Simulation summary

crystal  space group  experiment  functional  remark  result
BeMoN2  R3m  -  HSE06, on the structure from r2SCAN, of the electrons alone, at long wavelengths  -  refractive index n (HSE06) 3.323; HSE06 birefringence 1.172
EuMoO4 (europium(II) molybdate)  I41/a  -  GGA-PBE  -  V/N 14 Å³ per atom
LuCoI4F  P-42c  -  r2SCAN+U  -  formation enthalpy -1.5 eV atom⁻¹
CaSmAlO4  I4mm  -  r2SCAN meta-GGA  -  crystal density 5.81 g cm⁻³; signed distance to the hull of all other phases (positive above) 7 meV per atom
ClF2  P-1  -  HSE06 hybrid DFT  -  calculated minimum direct band gap 3.50 eV
Cs3CdBr5  I4/mcm  -  r2SCAN meta-GGA  -  formation enthalpy -1.7 eV atom⁻¹
Cr(NH2)2  C2/c  -  r2SCAN+rVV10  -  V/N 8 Å³ per atom
YCdO2Cl  P3m1  -  r2SCAN+U  -  formation enthalpy -2.6 eV atom⁻¹
PbSe (lead selenide)  R3c  PbSe (Fm-3m): volume 28.45 Å³/atom (120 K, diffraction)  r2SCAN+rVV10  -  V/N 32 Å³ per atom
MnFe2Sn2O7(OH)3  Pmn21  -  a study of an altermagnet's splitting in HSE06 (with r2SCAN's k-mesh correction)  from a coarse k-mesh  average altermagnetic splitting ⟨ΔE⟩ from HSE06 0.116 eV
ThRh2B2  Fddd  -  r2SCAN meta-GGA  -  total magnetic moment per atom 0.0 μ_B/atom
V3Ir5  Cmmm  -  GGA-PBE  -  formation enthalpy -0.5 eV atom⁻¹
(H3O)2LiAlF6  P-3m1  -  GW (G0W0@r2SCAN)  -  calculated electronic band gap 12.4 eV
NaMnSbO4  P4/nmm  -  r2SCAN+U  -  V/N 13 Å³ per atom
Mn3FeTe4  I-42m  -  r2SCAN+rVV10  -  formation enthalpy -0.4 eV atom⁻¹
K4V5O14  C2  -  r2SCAN meta-GGA  the magnetic order is undecided  maximum local moment m_max 0.61 μB; net magnetization 0.03 T